Computed values

r2SCAN gives rhombohedral Cr6CN3 (space group #146) a largest on-site spin moment (sphere-integrated) of 1.83 Bohr magnetons.
r2SCAN+rVV10 gives tetragonal BaMn2Bi2 (space group #139) a largest on-site spin moment (sphere-integrated) of 4.25 Bohr magnetons. Measurements on it find an ordered moment of 3.83 μB (for Mn, at 4 K, by neutron diffraction, on a single crystal).
r2SCAN predicts that hexagonal Zr6CrSi2 (space group #189) has a largest on-site spin moment (sphere-integrated) of 2.45 Bohr magnetons.
r2SCAN+U gives orthorhombic nickel(II) metavanadate (space group #38) a largest on-site spin moment (sphere-integrated) of 1.67 Bohr magnetons.
r2SCAN gives rhombohedral Ba2AlIr3O12 (space group #166) a largest on-site spin moment (sphere-integrated) of 0.87 Bohr magnetons.
r2SCAN+rVV10 gives orthorhombic CsCeGeTe3 (space group #63) a largest on-site spin moment (sphere-integrated) of 1.06 Bohr magnetons and an energy of the most stable non-altermagnetic spin configuration with respect to the most stable altermagnetic one of -0.7 meV per magnetic atom.
r2SCAN+U gives monoclinic Ca2MnPtO6 (space group #12) a largest on-site spin moment (sphere-integrated) of 2.68 Bohr magnetons.
r2SCAN predicts that triclinic K5Co2O4 (space group #2) has a largest on-site spin moment (sphere-integrated) of 2.13 Bohr magnetons.
r2SCAN+U gives monoclinic KCuPO4·H2O (space group #14) a largest on-site spin moment (sphere-integrated) of 0.70 Bohr magnetons and an energy of the most stable non-altermagnetic spin configuration with respect to the most stable altermagnetic one of -1.2 meV per magnetic atom.
r2SCAN+U+rVV10 predicts that trigonal Cs2LiCrI6 (space group #164) has a largest on-site spin moment (sphere-integrated) of 3.20 Bohr magnetons.
r2SCAN+U gives Li4FeCrO6 (space group P1) a largest on-site spin moment (sphere-integrated) of 3.32 Bohr magnetons.
r2SCAN+rVV10 gives monoclinic AuNpI5 (space group #15) a largest on-site spin moment (sphere-integrated) of 3.17 Bohr magnetons and an energy of the most stable non-altermagnetic spin configuration with respect to the most stable altermagnetic one of -0.7 meV per magnetic atom.
r2SCAN predicts that triclinic Cr2Fe (space group #2) has a largest on-site spin moment (sphere-integrated) of 2.91 Bohr magnetons.
r2SCAN gives Fe2NiB2 (space group Cmmm) a largest on-site spin moment (sphere-integrated) of 2.18 Bohr magnetons.
r2SCAN+U gives Ba3Ta4MoO15 (space group P4/mbm) a largest on-site spin moment (sphere-integrated) of 1.14 Bohr magnetons, a splitting between spin-up and spin-down bands averaged over the top 1 eV of filled states of 0.000 eV, an avg. spin splitting (CBM to CBM + 1 eV) of 0.007 eV and an energy of the most stable non-altermagnetic spin configuration with respect to the most stable altermagnetic one of 0.2 meV per magnetic atom.
r2SCAN gives hexagonal NiAuS2 (space group #194) a largest on-site spin moment (sphere-integrated) of 0.78 Bohr magnetons, a splitting between spin-up and spin-down bands averaged over the top 1 eV of filled states of 0.013 eV, an avg. spin splitting (CBM to CBM + 1 eV) of 0.010 eV, a maximal spin polarization P of the charge current of 0.0 % and an energy of the most stable non-altermagnetic spin configuration with respect to the most stable altermagnetic one of -4.3 meV per magnetic atom.